DFT results

compound & space group & case & method & result & experiment \\
\hline
PdNi$_{2}$Cd$_{3}$ & P4/mmm, No. 123 & - & r2SCAN & lattice constant a 2.975 Å; lattice constant c 10.44 Å; density 10.08 g/cm³; mean distance to the nearest neighbour 2.708 Å; mean distance from Cd to its 13 nearest neighbours 2.853 Å & - \\
Bi$_{12}$SnO$_{20}$ & I23, No. 197 & - & r2SCAN & lattice constant a 10.26 Å; density 9.060 g/cm³; mean distance to the nearest neighbour 2.077 Å; shortest distance from O to its first shell of neighbours 1.965 Å; longest distance from O to its first shell of neighbours 2.234 Å & - \\
β-Si$_{3}$N$_{4}$ & P6$_{3}$/m, No. 176 & +1% axial strain in the [0001] direction & r2SCAN & lattice constant a 7.592 Å; lattice constant c 2.935 Å; density 3.180 g/cm³; mean distance to the nearest neighbour 1.732 Å; shortest distance from Si to its first shell of neighbours 1.729 Å; longest distance from Si to its first shell of neighbours 1.743 Å & unstrained Si3N4 (P63/m): density = 3.2 g/cm³ (ceramic, hot-pressed, >95% Si3N4); unstrained Si3N4 (β, P63/m): a = 7.602, c = 2.907 Å \\
BiCuO$_{4}$ & Cmmm, No. 65 & under biaxial strain of -1% in the (001) plane & r2SCAN & lattice constant a 6.450 Å; lattice constant b 6.470 Å; lattice constant c 3.314 Å; density 8.082 g/cm³; mean distance to the nearest neighbour 1.956 Å; shortest distance from O to its first shell of neighbours 1.872 Å & - \\
LaNiPdAs$_{2}$ & I-4m2, No. 119 & - & PBEsol & lattice constant a 4.198 Å; lattice constant c 10.18 Å; density 8.403 g/cm³; mean distance to the nearest neighbour 2.604 Å; shortest distance from Pd to its first shell of neighbours 2.447 Å; longest distance from Pd to its first shell of neighbours 2.447 Å & - \\
SbSeCl & Cmc2$_{1}$, No. 36 & - & r2SCAN+D3(BJ) & lattice constant a 3.982 Å; lattice constant b 6.894 Å; lattice constant c 12.28 Å; density 4.656 g/cm³; mean distance to the nearest neighbour 2.805 Å; mean distance from Cl to its 3 nearest neighbours 2.883 Å & - \\
wurtzite CdTe & - & - & r2SCAN & lattice constant a 4.632 Å; lattice constant c 7.596 Å; density 5.649 g/cm³; mean distance to the nearest neighbour 2.839 Å; mean distance from Cd to its 4 nearest neighbours 2.840 Å & a = 4.57, c = 7.47 Å, density = 5.9 g/cm³ (wurtzite, 300 K) \\
Mo$_{3}$S$_{4}$SeTe & Cm, No. 8 & under 4 GPa & r2SCAN+D3(BJ) & lattice constant a 12.43 Å; lattice constant b 3.219 Å; lattice constant c 9.681 Å; density 6.275 g/cm³; mean distance to the nearest neighbour 2.430 Å; shortest distance from Mo to its first shell of neighbours 2.376 Å & - \\
wurtzite BAs & - & - & HSE06 & lattice constant a 3.358 Å; lattice constant c 5.557 Å; density 5.247 g/cm³; mean distance to the nearest neighbour 2.061 Å; mean distance from As to its 4 nearest neighbours 2.066 Å & BAs (zincblende, F-43m): density = 5.22 g/cm³ (300 K) \\
Be$_{2}$ZnHgS$_{4}$ & P-42m, No. 111 & under biaxial strain of +1% in the (001) plane & r2SCAN & lattice constant a 5.249 Å; lattice constant c 5.340 Å; density 4.652 g/cm³; mean distance to the nearest neighbour 2.231 Å; shortest distance from Zn to its first shell of neighbours 2.351 Å; longest distance from Zn to its first shell of neighbours 2.351 Å & - \\
MgGeN$_{2}$ & I-42d, No. 122 & - & PBEsol & lattice constant a 4.697 Å; lattice constant c 8.536 Å; density 4.406 g/cm³; mean distance to the nearest neighbour 1.926 Å & MgGeN2 (Pna21): density = 4.41 g/cm³ (X-ray density, X-ray powder diffraction) \\
MnPtCu$_{2}$ & I4/mmm, No. 139 & +4.5% axial strain in the [110] direction & r2SCAN & lattice constant a 3.827 Å; lattice constant c 7.333 Å; density 11.67 g/cm³; mean distance to the nearest neighbour 2.648 Å; shortest distance from Cu to its first shell of neighbours 2.648 Å; longest distance from Cu to its first shell of neighbours 2.763 Å & - \\
paramontroseite VO$_{2}$ & - & under biaxial strain of -1.2% in the (010) plane & r2SCAN & lattice constant a 9.174 Å; lattice constant b 2.841 Å; lattice constant c 4.750 Å; density 4.450 g/cm³; mean distance to the nearest neighbour 1.837 Å; shortest distance from O to its first shell of neighbours 1.823 Å & VO2 (Pnma): a = 9.446 Å (quoted from Muller and Joubert, on the paper's own axes); unstrained VO2 (paramontroseite, orthorhombic, Pnma): density = 4 g/cm³ \\
CaLa$_{2}$Ir & R3m, No. 160 & - & r2SCAN & lattice constant a 4.201 Å; lattice constant c 29.77 Å; density 5.585 g/cm³; mean distance to the nearest neighbour 3.187 Å; shortest distance from Ir to its first shell of neighbours 2.860 Å; longest distance from Ir to its first shell of neighbours 2.865 Å & - \\
CuSi & Immm, No. 71 & under 2.5 GPa & r2SCAN & lattice constant a 2.497 Å; lattice constant b 3.610 Å; lattice constant c 12.03 Å; density 5.613 g/cm³; mean distance to the nearest neighbour 2.399 Å; shortest distance from Cu to its first shell of neighbours 2.413 Å & - \\
TiSeTe & P63mc & - & r2SCAN+rVV10 & lattice constant a 3.651 Å; lattice constant c 13.19 Å; density 5.550 g/cm³; mean distance to the nearest neighbour 2.618 Å & TiSeTe (CdI2 type, P-3m1): density = 5.79 g/cm³ (X-ray diffraction) \\
SrPtZn & P4/nmm, No. 129 & - & r2SCAN & lattice constant a 4.363 Å; lattice constant c 7.196 Å; density 8.438 g/cm³; mean distance to the nearest neighbour 2.815 Å & - \\
CuAgGa2Br8 & C2 & at 4.5 GPa & r2SCAN & lattice constant a 7.598 Å; lattice constant b 10.46 Å; lattice constant c 7.707 Å; density 5.154 g/cm³; mean distance to the nearest neighbour 2.354 Å; shortest distance from Ag to its first shell of neighbours 2.572 Å & - \\
InB$_{4}$N$_{5}$ & Imm2, No. 44 & - & r2SCAN & lattice constant a 2.707 Å; lattice constant b 14.04 Å; lattice constant c 3.875 Å; density 5.141 g/cm³; mean distance to the nearest neighbour 1.625 Å; shortest distance from In to its first shell of neighbours 2.053 Å & - \\
CuC$_{4}$N$_{3}$ & Ima2, No. 46 & - & HSE06+D3 & lattice constant a 7.753 Å; lattice constant c 5.647 Å; density 2.166 g/cm³; mean distance to the nearest neighbour 1.280 Å; mean distance from Cu to its 3 nearest neighbours 1.912 Å & - \\
InAlN$_{2}$ & Pmn2$_{1}$, No. 31 & +1.6% axial strain in the [010] direction & r2SCAN & lattice constant a 3.278 Å; lattice constant b 5.955 Å; lattice constant c 5.255 Å; density 5.497 g/cm³; mean distance to the nearest neighbour 1.953 Å; shortest distance from N to its first shell of neighbours 1.875 Å & - \\
Ta3Ru4Cu & Pmmm & - & r2SCAN & lattice constant a 3.230 Å; lattice constant b 4.309 Å; lattice constant c 8.632 Å; density 13.97 g/cm³; mean distance to the nearest neighbour 2.624 Å & - \\
B19 WIr & - & under biaxial strain of +1.6% in the (001) plane & r2SCAN & lattice constant a 4.528 Å; lattice constant b 2.810 Å; lattice constant c 4.779 Å; density 20.53 g/cm³; mean distance to the nearest neighbour 2.757 Å; shortest distance from W to its first shell of neighbours 2.757 Å & WIr (Pmma): a = 4.452, b = 2.76, c = 4.811 Å (diffraction, on the paper's own axes) \\
Ag$_{2}$CuAl$_{9}$ & P-3m1, No. 164 & - & r2SCAN & lattice constant a 5.704 Å; lattice constant c 6.772 Å; density 4.544 g/cm³; mean distance to the nearest neighbour 2.757 Å & - \\